Calculated properties

According to optB86b-vdW, a neutral vacant Rh site (14-fold site) in tetragonal Ti2NbRh3 (No. 123) (relative to the pure elements, supercell of 24 atoms) (remark: doubtful: it includes the strain energy of another functional's geometry) has a formation energy E_f of 2.26 eV. According to PBEsol, Cu substituting for Zn in CdZnO2 (I-42d) (1 in 8) has a substitution energy of 2.56 eV. At the PBEsol level, triclinic Al13Ge2P10Sb5 (No. 1) (middle dopant pair) shows a pair interaction energy E_int (negative values indicate attraction) of -0.273 eV. At the HSE06 level, the (110) surface plane of monoclinic Mg2PdAu8 (No. 12) (d_slab = 3.9 Å) shows a theoretical band gap of 0.00 eV. According to r2SCAN, Si-site Sn in hexagonal LaPdSi (No. 194) (1 of 8 replaced) has a unit cell dimension a of 4.280 angstrom, a cell parameter along the c axis of 8.717 angstrom, a ⟨d_NN⟩ (dopant site, 3-fold coordination) of 2.659 angstrom and a volume change per atom of 2.151 %. At the PBEsol level, rhombohedral ZnCdSn2O6 (No. 155) shows a volume of 11.9 A^3/atom. According to rMS-RPBEl, tetragonal Ag3Cu2 (No. 99) has a density of states within about 0.4 eV of the Fermi energy of 0.284 states/eV per atom. Experimentally, FePd3 (atomically ordered cubic (Cu3Au type), Pm-3m) has a bulk modulus of 188 GPa (single crystal, high-pressure single-crystal neutron diffraction). According to PET-OMat-S (machine-learned potential), FePd3 (I4/mmm) has a compression modulus of 138 GPa. At the HSE06 level, B-site Li in chalcopyrite CuBSe2 (1 of 10 replaced) shows a theoretical maximum gap around the Fermi energy of 2.452 eV and a theoretical energy gap between occupied and unoccupied states of 0.000 eV. At the LDA level, the (001) surface plane of orthorhombic LaAlGe2 (No. 63) (d_slab = 9.4 Å) shows a work function φ of 3.71 eV. Experimentally, Al2SiO5 (Pnma) has a band gap of 9.1 eV (single crystal, XPS valence edge plus core-level electron energy loss onset). At the r2SCAN level, orthorhombic Al2SiO5 (No. 63) shows a theoretical band gap of 6.58 eV. According to PBEsol, a neutral vacant S site (site 3 of 3) in a sheet of Sn4TeS7 (relative to the pure elements, supercell of 36 atoms) has a formation energy E_f of 2.07 eV.